With LDA, we obtain for Fe3PbSi2 (P-6m2) a net magnetic moment μ of 0.7 Bohr magnetons per atom. With SCAN, we obtain for B$_4$P$_3$Sb (No. 156) (remark: doubtful: it includes the strain energy of another functional's geometry) a formation energy from the elements of -0.1 eV per atom. With PBEsol, we obtain for Ga$_4$PAs$_3$ (No. 6) a K$_0$ of 73 GPa. With PBEsol+D4, we obtain for CsRbAg$_2$S$_2$ (No. 99) (remark: without LO-TO splitting) a highest-frequency Γ mode without LO–TO splitting of 230 cm-1. Calculations on CuZr$_2$As$_3$ (No. 115) with PBEsol (remark: without LO-TO splitting) yield a highest-frequency Γ mode without LO–TO splitting of 256 cm-1. With HSE03, we obtain for TaNbSiGe (No. 25) a K$_0$ of 180 GPa. With PBEsol, we obtain for MgSc$_2$Co$_2$ (No. 71) (at p = 1.5 GPa) an a-axis lattice constant of 4.087 angstrom, a unit-cell edge length b of 5.328 angstrom, a c of 7.344 angstrom, a density ρ of 4.820 g/cm³, a mean NN distance of 2.449 angstrom and a mean distance d$_{avg}$ of the 15 nearest atoms from the Sc site of 3.014 angstrom. In the lab, unstrained Mg3BN3 (P63/mmc) shows a volume of 12.46 Å³/atom (diffraction). Calculations on hexagonal Mg$_3$BN$_3$ (ε$_{biax}$ = +0.75% in the (0001) plane) with HSE06 yield an average volume per atom of 13 Å³/atom. With r2SCAN, we obtain for Bi$_2$ZrO$_5$ (No. 36) an average volume per atom of 17 Å³/atom. With PBEsol, we obtain for Pt$_2$SeS (No. 69) (uniaxially strained by -0.75% along [100]) a frequency of the lowest Γ-point optical mode (negative values denote imaginary frequencies) of 66.12 cm-1. With r2SCAN, we obtain for In$_3$Al$_4$P$_4$As$_3$ (No. 160) (at p = 3 GPa) a frequency of the lowest Γ-point optical mode (negative values denote imaginary frequencies) of 33.50 cm-1. With PBEsol, we obtain for Mg2ZnAl6 (C2/m) a density of electronic states g(E) within roughly 0.2 eV on either side of the Fermi level of 0.343 states/eV per atom.